First-principles data

Experimentally, Si (Fd-3m) has a volume of 20.02 Å³/atom (diffraction). Si-II was studied in r2SCAN, where its atomic volume equals 15.3 Å³ per atom. NbSi$_{2}$C$_{2}$Sn (space group P3m1) was studied in PET-OMAD-S (machine-learned potential), where its frequency of the lowest Γ-point optical mode (negative values denote imaginary frequencies) equals 34.90 1/cm. In experiments on unstrained Si3N4 (P31c), the volume is 10.49 Å³/atom (diffraction). alpha-Si3N4 (space group P31c) (-1.5% biaxial strain in the (10-10) plane) was studied in PBEsol, where its atomic volume equals 10.3 Å³ per atom. Ga$_{7}$N$_{3}$As$_{3}$Bi (space group R3m) was studied in PBE, where its E$_{form}$ equals 0.00 eV per atom. In3Ga2Al3P8 (space group Cm) (+1.5% biaxial strain in the (001) plane, other dimensions held) was studied in PBEsol (remark: doubtful), where its conduction-band effective mass equals 0.11 m_e. Ti3AlB2 (space group P63/mmc) was studied in PET-MAD-S 1.6 (machine-learned potential), where its frequency of the lowest Γ-point optical mode (negative values denote imaginary frequencies) equals 69.28 1/cm. Within PET-MAD-S 1.6 (machine-learned potential), Zn5Sn (space group R32) (remark: without LO-TO splitting) is found to have a top zone-centre optical mode of 202 1/cm. Within r2SCAN, InNiF4 (space group Pbcn) is found to have a maximum atom-resolved spin moment of 1.710 Bohr magnetons. YTaBr$_{2}$Cl$_{6}$ (space group P1) (+1% [001] uniaxial strain, lateral dimensions fixed) was studied in HSE06@PBE, where its calculated minimum direct band gap equals 3.087 eV. Experiment gives TiO2 (P42/mnm) a bulk modulus of 211.5 GPa (rutile, adiabatic). rutile TiO2 (space group P42/mnm) was studied in PBE, where its incompressibility equals 211 GPa. Within MACE-MPA-0 (machine-learned potential), ScBPAs (space group R3m) is found to have an atomic volume of 18.4 Å³ per atom. Within MACE-MPA-0 (machine-learned potential), VNbC2 (space group P-6m2) is found to have a frequency of the lowest Γ-point optical mode (negative values denote imaginary frequencies) of 105.6 1/cm. CuAu-ordered In$_{0.5}$Ga$_{0.5}$Sb (space group P-4m2) was studied in LDA (remark: doubtful: the k-mesh, or the interpolation on it, may be too coarse), where its v$_{L}$ (polycrystal) equals 3.771 km s⁻¹, its shear sound speed (polycrystalline) equals 2.030 km s⁻¹ and its Θ$_{D}$ (elastic) equals 215.5 K. HgTaO$_{3}$ (space group Pm-3m) was studied in PBE, where its lattice parameter a equals 4.041 angstrom, its density equals 10.80 g cm⁻³ and its mean distance to the closest neighbouring atom equals 2.188 angstrom. tetragonal BaO$_{2}$ (space group I4/mmm) ([001]–[100] shear strain: +5.4%) was studied in LDA (VWN), where its calculated energy gap equals 2.13 eV. Experimentally, PdTe2 (P-3m1) at ambient pressure has a volume of 23.90 Å³/atom (113 K, diffraction). Within PW91, PdTe$_{2}$ (space group P-3m1) (external pressure of 8 GPa) is found to have an atomic volume of 22.6 Å³ per atom.